Computed values

With r2SCAN, we obtain for chalcopyrite copper gallium diselenide a V/N of 22 Å^3/atom. Experimentally, CuGaSe2 (I-42d) has a volume of 21.76 Å³/atom (293 K, diffraction).
With r2SCAN, we obtain for PaMnSi2 in Cmcm a V/N of 17 Å^3/atom.
Calculations on Ta2Te in P4/nmm with r2SCAN+rVV10 yield a V/N of 22 Å^3/atom.
With PBE, we obtain for cubic strontium ruthenium hydride Sr2RuH6 in Fm-3m, #225 a V/N of 12 Å^3/atom. As measured, it has a volume of 12.19 Å³/atom (diffraction).
With r2SCAN+rVV10, we obtain for orthorhombic BiF2HO in P2_12_12_1, #19 a V/N of 12 Å^3/atom.
Calculations on tetragonal rubidium tetrachloroaurate in I4/mcm, #140 with r2SCAN+rVV10 yield a V/N of 30 Å^3/atom. In experiments on RbAuCl4 (C2/c), the volume is 29.33 Å³/atom (diffraction).
With r2SCAN, we obtain for orthorhombic lanthanum tantalate in Cmcm, #63 a V/N of 14 Å^3/atom. Experiment gives LaTaO4 (Cmc21) a volume of 13.72 Å³/atom (diffraction).
Calculations on Li2Mn2BiAs in P4/nmm with r2SCAN+rVV10 yield a V/N of 20 Å^3/atom.
Calculations on monoclinic mercury indium fluoride Hg2InF5 in C2/m, #12 with HSE06 yield a V/N of 18 Å^3/atom.
Calculations on trigonal lanthanum praseodymium nitride LaPrN2 in P3m1, #156 with r2SCAN yield a V/N of 21 Å^3/atom.
Calculations on MgZrCu2 in Fm-3m with r2SCAN yield a V/N of 16 Å^3/atom.
With PBE, we obtain for cubic Hf-Os-Pd compound Hf4Os3Pd in Im-3m, #229 a V/N of 18 Å^3/atom.
With r2SCAN+rVV10, we obtain for tetragonal cesium lithium chloride Cs4LiCl5 in P4/m, #83 a V/N of 32 Å^3/atom.
Calculations on monoclinic B2O5Si in C2, #5 with r2SCAN yield a V/N of 14 Å^3/atom.
Calculations on LuBiO2I2 in P4mm with r2SCAN+rVV10 yield a V/N of 24 Å^3/atom.
Calculations on rhombohedral cesium gold phosphide Cs3Au3P2 in R-3m, #166 with r2SCAN+rVV10 yield a V/N of 31 Å^3/atom.
Calculations on cubic cesium germanium chloride with r2SCAN+rVV10 yield a V/N of 29 Å^3/atom.
With PBE, we obtain for Sr3CdPb2 in P-3m1 a V/N of 35 Å^3/atom.
With r2SCAN+rVV10, we obtain for orthorhombic cesium palladium phosphide CsPd2P2 in Cmcm, #63 a V/N of 24 Å^3/atom.
Calculations on hexagonal arsenic trisulfide in P6_3cm, #185 with r2SCAN+rVV10 yield a V/N of 26 Å^3/atom. In the lab, As2S3 (P21/c) shows a volume of 23.38 Å³/atom (diffraction).
With r2SCAN+rVV10, we obtain for orthorhombic sodium iron selenide NaFeSe2 in Fdd2, #43 a V/N of 24 Å^3/atom.
Calculations on Cu2TaNbO6 in R-3 with r2SCAN yield a V/N of 11 Å^3/atom.
Calculations on tetragonal lutetium zirconium tungsten oxide Lu2ZrWO8 in I-42m, #121 with r2SCAN yield a V/N of 12 Å^3/atom.
With r2SCAN+D4, we obtain for 2H-tungsten disulfide in P6_3/mmc, #194 a V/N of 18 Å^3/atom. Experiment gives WS2 (P63/mmc) a volume of 17.68 Å³/atom (diffraction).
Calculations on orthorhombic As2Mn3SiZn3 in Amm2, #38 with r2SCAN yield a V/N of 16 Å^3/atom.
With r2SCAN, we obtain for CsCl-type LaMg a V/N of 32 Å^3/atom. In the lab, LaMg (Pm-3m) shows a volume of 31.17 Å³/atom (diffraction).
Calculations on MgTiNbSn in Ama2 with r2SCAN yield a V/N of 19 Å^3/atom.
Calculations on CuScWCl7 in P-1 with r2SCAN+rVV10 yield a V/N of 22 Å^3/atom.
With r2SCAN+rVV10, we obtain for monoclinic PSeTh in P2_1/c, #14 a V/N of 24 Å^3/atom.
Calculations on Cs4SrSn3Se9 in R3 with r2SCAN+rVV10 yield a V/N of 35 Å^3/atom. As measured, it has a volume of 34.71 Å³/atom (293 K, diffraction).
Calculations on rhombohedral sodium beryllium arsenide NaBe4As3 in R-3m, #166 with PBE yield a V/N of 16 Å^3/atom.
With PBE, we obtain for orthorhombic nickel monoboride in Pnma, #62 a V/N of 8 Å^3/atom. When NiB (Cmcm) is measured, the volume is 8.02 Å³/atom (diffraction).